ordered Sn0.25Si0.25Ge0.5 (#122); PBE; ΔEf 0.0 eV per atom
Li2La2Si2Ge (#36); PET-MAD-S 1.6 (machine-learned potential); ΔEf -0.7 eV per atom
LuGe2NbO8 (I-4m2); PBE; ΔEf -2.3 eV per atom
delta-gallium(II) selenide (#186), two-dimensional crystal, 1 layer; rev-vdW-DF2; ΔEf -0.5 eV per atom
molybdic oxide (MoO3) (#129); r2SCAN; ΔEf -2.0 eV per atom; vs observed: MoO3 (Pnma): formation enthalpy -756.1 kJ/mol (298 K)
LiNbO3 (C2/c); MACE-MPA-0+D3(BJ) (machine-learned potential); ΔEf -2.6 eV per atom; vs observed: LiNbO3 (rhombohedral, R3c): formation enthalpy -1342 kJ/mol (powder, 298 K, oxide melt solution calorimetry with thermochemical cycle)
2H-tin(IV) sulfide; r2SCAN+D3(BJ) (remark: doubtful: it includes the strain energy of another functional's geometry); ΔEf -0.6 eV per atom; vs observed: formation enthalpy -154 kJ/mol (298 K)
In3AlO6 (Cm); MACE-MPA-0 (machine-learned potential); ΔEf -2.0 eV per atom
Cu8O2SeS (#216); PBEsol; ΔEf -0.2 eV per atom
dicopper tin trisulfide (Cu2SnS3) (#9); r2SCAN; ΔEf -0.4 eV per atom; vs observed: formation enthalpy -263.8 kJ/mol (powder, measured enthalpy of 2CuS + SnS reaction)
Li6VBr7Cl (#107); r2SCAN; ΔEf -1.8 eV per atom
Ta2NbVO10 (#6); PBEsol; ΔEf -2.7 eV per atom
TaAg3 (#221); SevenNet-l3i5 (machine-learned potential); ΔEf 0.5 eV per atom
InVC2 (#160); PBEsol; ΔEf 0.7 eV per atom
ordered Zn0.25Cd0.75S (#215); PBEsol; ΔEf -0.7 eV per atom
ordered Ba1.5Sr0.5H3NSe6 (#174); PBE; ΔEf -0.5 eV per atom
antimony(III) sulfide (Sb2S3) (#12), two-dimensional crystal, 1 layer; PET-MAD-S 1.6+D3(BJ) (machine-learned potential); ΔEf -0.3 eV per atom
ordered Sn0.75Ge0.25O2 (#10); PBEsol; ΔEf -1.7 eV per atom
ordered CsPbBr0.5Cl2.5 (#139); PBE+D3(BJ); ΔEf -1.7 eV per atom
ordered Zr0.5Ti0.5Si (#31); PBEsol; ΔEf -0.9 eV per atom
calcium hafnium sulfide (CaHfS3) (#62); r2SCAN (remark: doubtful: it includes the strain energy of another functional's geometry); ΔEf -2.0 eV per atom
titanium(IV) sulfide (TiS2) (#164), two-dimensional crystal, 1 layer; MACE-MPA-0 (machine-learned potential) (remark: doubtful: it includes the strain energy of another functional's geometry); ΔEf -1.3 eV per atom
ordered Mo0.5W0.5GeSi (#109); PBE (remark: doubtful: it includes the strain energy of another functional's geometry); ΔEf -0.1 eV per atom
PbSnSSe (R3m); LDA (remark: doubtful: it includes the strain energy of another functional's geometry); ΔEf -0.5 eV per atom
ordered Mg0.4Zn0.2Cd0.4O (#8); MACE-MPA-0 (machine-learned potential); ΔEf -1.9 eV per atom
Mg7GeN6 (Ibam); PET-OMAD-S (machine-learned potential); ΔEf -0.7 eV per atom
AuCu3-type YIn3; r2SCAN; ΔEf -0.5 eV per atom
ordered Ta0.5Nb0.5C (#187); PBEsol; ΔEf -0.2 eV per atom
TiNbSi4 (#22); PBEsol; ΔEf -0.7 eV per atom
ordered Al0.5In0.25Ga0.25Te (#23); PBEsol; ΔEf -0.2 eV per atom
HfZr2Ti3N6 (#12); SevenNet-0 (machine-learned potential); ΔEf -1.7 eV per atom
InGaAl2Sb4 (Cm); PBEsol; ΔEf -0.1 eV per atom